Simulation summary

Crystal, Space group, Case, measured, Functional, Cell volume per atom [Å^3/atom]
TlSnSbSe3, P63, -, -, DFT-r2SCAN, 32
MnTaO3F, Cc, -, -, r²SCAN+U, 12
Li13Sb3Te2, C2/m, -, -, DFT-PBEsol, 19
Cu2ScS3, R3m, -, -, DFT-PBE, 18
Ti2CoGa, F-43m, -, -, DFT-r2SCAN, 14
V3Os2Be2, Cmm2, -, -, DFT-r2SCAN, 12
ZrCl, P-43m, -, ZrCl (R-3m): volume = 22.37 Å³/atom (diffraction), r²SCAN+rVV10, 19
Sb2TeSe2, R3m, -, volume = 28.79 Å³/atom (diffraction), r²SCAN+D4, 29
SrGeO3, Pm-3m, -, "SrGeO3 (C2/c): volume = 15.91 Å³/atom (293 K, diffraction)", DFT-r2SCAN, 11
LaTlIn, P63/mmc, nonmagnetic calculation, -, DFT-r2SCAN, 29
Mn3SiO8, P2, -, -, r²SCAN+U, 9
Tl3O3F, Pm, -, -, r²SCAN+rVV10, 18
CaNiRu2B2, Imma, -, -, DFT-r2SCAN, 12
KClO2, Cmcm, -, "volume = 18.07 Å³/atom (293 K, diffraction)", DFT-r2SCAN, 18
MnVF8, C2/m, -, -, r²SCAN+U, 13
KCuFe2S4, Pc, -, -, DFT-r2SCAN, 21
Ba8PdP, C2/m, nonmagnetic calculation, -, DFT-r2SCAN, 56
Li2FeO3, C2, -, -, r²SCAN+U, 9
P4S12, P1, -, -, r²SCAN+D4, 30
CaAl2As2, R-3m, -, -, r²SCAN+rVV10, 23
ScZnAl, P4122, -, -, DFT-r2SCAN, 17
LaMn2Au4, I4/mmm, -, -, DFT-r2SCAN, 19
PbCl4, R-3m, -, "PbCl4 (C2/c): volume = 30.40 Å³/atom (150 K, diffraction)", DFT-PBE, 39
Pr4O4Se3, Amm2, -, "volume = 20.11 Å³/atom (293 K, diffraction)", DFT-PBE, 21